Computed values

## Sr4Te3 [R-3m, #166], pressurized to 0.5 GPa
r2SCAN+rVV10 results
volume: 40.1 Å³/atom

## BaSrW2O8 [I-4]
HSE06 results
mean electron mass: 1.82 m_e

## TiMoSb [I4mm]
PBEsol results
elastic Debye temperature: 382.9 K

## MgLaNi2Bi2 [P-3m1, #164]
r²SCAN results
volume: 21.6 Å³/atom

## TaCu2Zn3 [P4/mmm]
PET-OMat-S (machine-learned potential) results
bulk modulus: 125 GPa

## cinnabar-type mercury(II) telluride, ε_biax = +2% in the (11-20) plane
PET-OMAD-S (machine-learned potential) results
volume: 30.5 Å³/atom
measured: unstrained HgTe (F-43m): volume 33.70 Å³/atom (diffraction)

## Ag3TlTiS4 [P-43m, #215]
PET-OMat-S (machine-learned potential) results
shear modulus (Hill average): 6.98 GPa
Young's modulus (Hill average): 19.63 GPa
elastic constant C11: 53.95 GPa
elastic constant C12: 25.53 GPa
elastic constant C44: 4.15 GPa
Poisson's ratio (Hill average): 0.406

## Ba2AgCu [R3m, #160]
r2SCAN+rVV10+SOC results
computed band gap: 0.00 eV

## AgCu2 [P63/mmc, #194]
HSEsol results
density of states within about 0.2 eV of the Fermi level: 0.224 states/eV per atom

## TiPdSi [P-62m, #189]
PBEsol results
computed band gap: 0.00 eV

## CuFeI4 [I-4]
r²SCAN results
remark: not the ground state
density: 4.652 g/cm³
mean distance to the nearest neighbour: 2.573 Å
lattice constant a: 6.244 Å
lattice constant c: 11.48 Å
mean distance from the Cu site to its 4 nearest neighbours: 2.598 Å

## IrPt3 [P4/mmm, #123]
HSE06 results
mean Fermi velocity: 5.818 10⁵ m/s

## Ga2AlP2Sb [I-4m2, #119], pressurized to 1.5 GPa
HSEsol results
computed smallest direct gap: 1.253 eV

## PdMn3B2 [Fmm2]
r²SCAN results
lattice constant a: 4.568 Å
lattice constant b: 7.521 Å
lattice constant c: 7.570 Å
density: 7.480 g/cm³
mean distance to the nearest neighbour: 2.257 Å

## Mo5Pt [Cmmm]
PBEsol results
density of states within about 0.2 eV of the Fermi level: 0.971 states/eV per atom
shear modulus (Hill average): 78.04 GPa
Young's modulus (Hill average): 214.2 GPa
Drude plasma energy (mean over directions): 5.027 eV
resistivity times mean free path, ρλ (mean over directions): 8.445 10⁻¹⁶ Ω m²
Poisson's ratio (Hill average): 0.373

## LiHgBiF6 [P3, #143], +1% [0001] uniaxial strain
PET-OMat-S (machine-learned potential) results
volume: 13.0 Å³/atom

## NbMo4Si [Amm2, #38]
BEEF-vdW results
density of states within about 0.2 eV of the Fermi level: 0.855 states/eV per atom

## Cs4PdPtH4 [Cmmm, #65]
r2SCAN+SOC results
energy of formation: -0.34 eV/atom

## Au4TeSe5 [I4/m, #87], constrained to the Ag4TeSe5 lattice
PBEsol results
remark: doubtful
mean distance to the nearest neighbour: 2.658 Å

## emplectite CuBiS2, -2.4% [001] uniaxial strain
PBEsol results
energy relative to the unstrained cell: 2.215 meV/atom
uniaxial stress, positive in tension: -1.375 GPa

## BaTiN2 [P4/nmm, #129]
GLLB-SC results
computed band gap: 1.70 eV

## Rb4H4TeS3 [Cm]
r²SCAN results
hole mass (harmonic mean over directions): 3.093 m_e
shear modulus (Hill average): 5.83 GPa
Young's modulus (Hill average): 15.47 GPa
Poisson's ratio (Hill average): 0.327
longitudinal speed of sound in a polycrystal: 2.748 km/s

## Cs2Ca2SbBi [P4mm]
HSE06 results
computed band gap: 1.88 eV

## Ti3VC2Si2 [Pm, #6]
r²SCAN results
electron-phonon coupling constant λ: 0.471
electrons' mean free path at 300 K: 4.918 nm